Calculated properties

- TiVC2 (R-3m), compare: mixture: BEEF-vdW formation energy in BEEF-vdW -0.620 eV per atom, spread of the formation energy over BEEF-vdW's ensemble 0.185 eV per atom, spread of the energy above the mixture of its competing phases 17 meV per atom, share of the ensemble in which it lies below the mixture of its competing phases 5 %
- gamma-CuBr: r2SCAN+D3 net magnetic moment 0.00 μB per atom
- K2LiBO3 (C2): DFT-r2SCAN volume 13.5 Å³ per atom [lab value: volume 13.66 Å³/atom (diffraction)]
- hexagonal Eu2O3: the free ion's multiplets free f ion's effective moment at 300 K 3.1 μB
- NaSr (Cmcm): DFT-PBE volume 46.7 Å³ per atom
- Zr5S9F2 (C2/m): DFT-r2SCAN formation energy -2.06 eV per atom
- LiAlSeBr2 (C222_1), gap: HSE06, wavelength: 589, thickness: 500: r2SCAN with independent particles and HSE06's gap, where absorption reaches 1 per μm (remark: by direct transitions alone, 0.12 eV above the indirect gap) photon energy at which absorption reaches 1 per μm 4.96 eV
- LaB3O6 (R3): DFT-r2SCAN formation energy -2.96 eV per atom